With PBE, we obtain for NbTiAlC (P3m1) (remark: doubtful: it includes the strain energy of another functional's geometry) an E − E(P-3m1 ordering) of -9.054 meV/atom.
With PBEsol, we obtain for NiSe (nickel monoselenide) (P63/mmc) (constrained to the NiS lattice) a DOS within ~0.2 eV of EF of 0.505 states/eV per atom, a Fermi velocity averaged over the Fermi surface of 4.721 10⁵ m/s, a largest local magnetic moment (spin contribution) of 0.000 μ_B, a free-carrier plasma energy averaged over all directions of 5.587 eV, an intraband plasma frequency ωp (E ∥ ab) of 4.803 eV and a c-axis Drude plasma frequency of 6.892 eV.
In the lab, BaTiO3 (Amm2) shows a volume of 12.87 Å³/atom (diffraction). With CHGNet 0.3.0 (machine-learned potential), we obtain for BaTiO3 (barium metatitanate) (Amm2) a cell volume per atom of 13.6 Å^3/atom.
With PBE+U, we obtain for Bi2RuFeO6 (R3) a magnetization M of 0.58 Bohr magnetons per atom.
Calculations on CdMnSSe (R3m) with r²SCAN yield a largest local magnetic moment (spin contribution) of 4.322 μ_B.
Calculations on VPt2Se4Te2 (P-3m1) with PBE+D3(BJ) yield an enthalpy of formation of -0.39 eV/atom.
With vdW-DF, we obtain for TiReS2Se2 (P-6m2) (-2.25% (0001) biaxial strain) (remark: doubtful) a largest local magnetic moment (spin contribution) of 0.268 μ_B.
Calculations on SrPbZr2O6 (Pmm2) with SevenNet-0 (machine-learned potential) yield a min. optical phonon freq. at Γ (imag. as negative) of -110.1 cm⁻¹.
Calculations on WTeO6 (P21/c) with PBE yield a calculated minimum direct band gap of 1.064 eV.
With HSE06, we obtain for Y2ScAlN4 (R-3m) (+0.5% (10-10) biaxial strain) (remark: doubtful: it includes the strain energy of another functional's geometry) an E_strain of 2.425 meV/atom.
With MS2, we obtain for antifluorite dimagnesium plumbide a DOS within ~0.2 eV of EF of 0.095 states/eV per atom.
With PBE, we obtain for an ultrathin sheet of InAl2GaSe6 (biaxially strained in plane by +1.2%) an electron effective mass m* of 0.41 m_e.
Calculations on La2RuTiO6 (R-3) with MS2 (remark: doubtful: it includes the strain energy of another functional's geometry) yield an enthalpy of formation of -3.02 eV/atom.
With rev-vdW-DF2, we obtain for WTi3Se2Te6 (P3m1) a cell volume per atom of 25.3 Å^3/atom.
With PBE, we obtain for 2H-AuAlO2 an enthalpy of formation of -1.89 eV/atom.
With PET-OMat-S (machine-learned potential), we obtain for Si2CGe (P3m1) (+1% (0001) biaxial strain) an E_strain of 1.402 meV/atom and an average in-plane stress (tensile positive) of 1.464 GPa.
Calculations on HgZnTe2 (P3m1) (+1% uniaxial strain parallel to [0001]) with PBEsol yield an a-axis length of 4.423 angstrom, a unit-cell parameter c of 7.399 angstrom, a crystallographic density Dx of 6.905 g/cm³, an average nearest-neighbor distance of 2.692 angstrom, a shortest Hg–neighbor distance in the first coordination shell of 2.792 angstrom and a first-shell Hg bond distance (max.) of 2.804 angstrom.
In experiments on BN (F-43m), the volume is 5.91 Å³/atom (diffraction). Calculations on BN (boron nitride) (P-6m2) with LDA yield a cell volume per atom of 8.6 Å^3/atom.
Calculations on SrPd2As2 (P4/nmm) with WC yield a DOS within ~0.2 eV of EF of 0.531 states/eV per atom.
Calculations on Ag2Cu3Al3 (C2/m) (pressurized to 6 GPa) with LAK yield a DOS within ~0.2 eV of EF of 0.211 states/eV per atom.
With SevenNet-0+D3(BJ) (machine-learned potential), we obtain for cubic double perovskite Cs2AgInI6 an enthalpy of formation of -1.17 eV/atom.
Calculations on Cd2WMoO8 (P2) (-2.4% uniaxial strain parallel to [001]) with HSE06 yield a calculated Eg of 3.93 eV.
As measured, unstrained CuGaSe2 (chalcopyrite, I-42d) has a = 5.614, c = 11.03 Å (298 K) and a density of 5.56 g/cm³. With PBEsol, we obtain for chalcopyrite CuGaSe2 (I-42d) (+0.8% biaxial strain in the (001) plane) an a-axis length of 5.620 angstrom, a unit-cell parameter c of 10.97 angstrom, a crystallographic density Dx of 5.582 g/cm³, an average nearest-neighbor distance of 2.403 angstrom, a shortest Ga–neighbor distance in the first coordination shell of 2.438 angstrom and a first-shell Ga bond distance (max.) of 2.438 angstrom.
Calculations on In6As5Sb (Pm) with PBE yield a GH of 23.59 GPa, a Hill Young's modulus EH of 60.44 GPa, a Poisson's ratio (Voigt–Reuss–Hill average) of 0.281, an estimated Vickers hardness (empirical correlation) of 3.563 GPa, a speed of sound (longitudinal, polycrystalline) of 3.807 km s⁻¹ and a shear sound speed (polycrystalline) of 2.102 km s⁻¹.
Calculations on Gd2AuBi4 (P-4m2) with PW91 yield a magnetization M of 2.03 Bohr magnetons per atom.
Calculations on TiMo (Cmmm) (under +3.38% shear between [100] and [010]) with PET-OMAD-S (machine-learned potential) (remark: without LO-TO splitting) yield a maximum zone-center phonon frequency (no LO-TO splitting) of 237 cm⁻¹.
Calculations on TiCrC2 (R-3m) (-1.2% uniaxial strain parallel to [0001]) with WC yield a DOS within ~0.2 eV of EF of 0.501 states/eV per atom and a Fermi velocity averaged over the Fermi surface of 2.855 10⁵ m/s.
With PBE+D3(BJ), we obtain for Hf2SSe2Te (P3m1) (+1.2% (0001) biaxial strain) an out-of-plane strain normal to (0001) of -0.600 %.
With LAK, we obtain for Rb4Au7Sn2 (R-3m) (+2.25% (11-20) biaxial strain) a calculated Eg of 0.00 eV.
Calculations on MgZnSi2O6 (Cm) with revPBE (remark: doubtful: it includes the strain energy of another functional's geometry) yield an enthalpy of formation of -2.22 eV/atom.
Calculations on Fe4SnSi3 (R3) with revPBE yield a magnetization M of 0.50 Bohr magnetons per atom.
As measured, Ni (Fm-3m) has a saturation moment per atom of 0.604 μB (fcc). With r²SCAN, we obtain for fcc nickel a magnetization M of 0.70 Bohr magnetons per atom.